Simulation summary

Q: What does r²SCAN+rVV10 give for Re3WO12 (Pmm2) (remark: doubtful: it includes the strain energy of another functional's geometry)?
A: The ΔH_f is -1.76 eV/atom.

Q: What does rev-vdW-DF2 give for MoTaS3Se (P3m1) (-0.5% isotropic strain within the (0001) plane)?
A: The calculated band gap is 0.00 eV.

Task: estimate the TPSS result for NaO3Cl (P21/m).
Answer: calculated band gap 5.35 eV

Task: estimate the GLLB-SC result for HgCd2MgTe4 (Cm).
Answer: m_h* (harmonic average over directions) 0.232 m_0

Q: What does revTPSS give for Si5C4Ge (R3m) (under 5 GPa)?
A: The calculated band gap is 0.00 eV.

Q: What does LDA give for Ta2HfC3 (Cmcm) (remark: doubtful)?
A: The DOS within ~0.4 eV of E_F is 0.279 states/eV per atom.

Q: What does r2SCAN give for tetragonal lead(II) titanate (+1% isotropic strain within the (001) plane)?
A: The strain energy is 1.055 meV atom⁻¹ and the half-trace of the in-plane stress tensor (compression negative) is 1.208 GPa.

Q: What does PBE give for CoPtB2 (I-4m2) (under biaxial strain of +1.5% in the (001) plane, other dimensions fixed)?
A: The mean nearest-neighbour distance is 2.010 Å, the shortest center-to-vertex distance in the Pt coordination polyhedron is 2.317 Å and the maximum distance from Pt to its first-shell neighbors is 2.837 Å.

Experiment gives LiAsF6 (R-3) a = 5.016, c = 13.028 Å (powder XRD).
Q: What does PBEsol give for lithium hexafluoroarsenate(V) (LiAsF6) (R-3) (remark: doubtful)?
A: The a is 5.072 Å.

Experimentally, InSb (F-43m) at ambient pressure has a volume of 34.12 Å³/atom (diffraction).
Task: estimate the PBE result for indium monoantimonide (InSb) (under 2 GPa).
Answer: average volume per atom 34.9 Å³/atom

Experiment gives unstrained TiO2 (phase not stated) a band gap of 3.0 eV (bulk).
Task: estimate the vdW-DF-cx result for TiO2 (P42/nmc) (on the lattice of HfO2).
Answer: calculated band gap 1.76 eV

Task: estimate the MACE-MPA-0 (machine-learned potential) result for zinc-blende beryllium monosulfide (uniaxially strained by -0.75% along [001]).
Answer: average volume per atom 14.3 Å³/atom

Measurements on unstrained BaSnO3 (Pm-3m) find a volume of 13.87 Å³/atom (diffraction).
Q: What does PBEsol give for cubic barium metastannate (Pm-3m) (+1.2% isotropic strain within the (110) plane)?
A: The average volume per atom is 14.4 Å³/atom.

Q: What does WC give for Cs2SeBr6 (Fm-3m) (+0.5% biaxial strain in the (001) plane)?
A: The calculated minimum vertical band gap is 2.050 eV.

Q: What does PBE+U give for WEuHo2B7 (Cmcm)?
A: The average volume per atom is 12.1 Å³/atom.

Q: What does PBEsol give for Pb2GeSi5 (Cm)?
A: The ΔH_f is 0.29 eV/atom.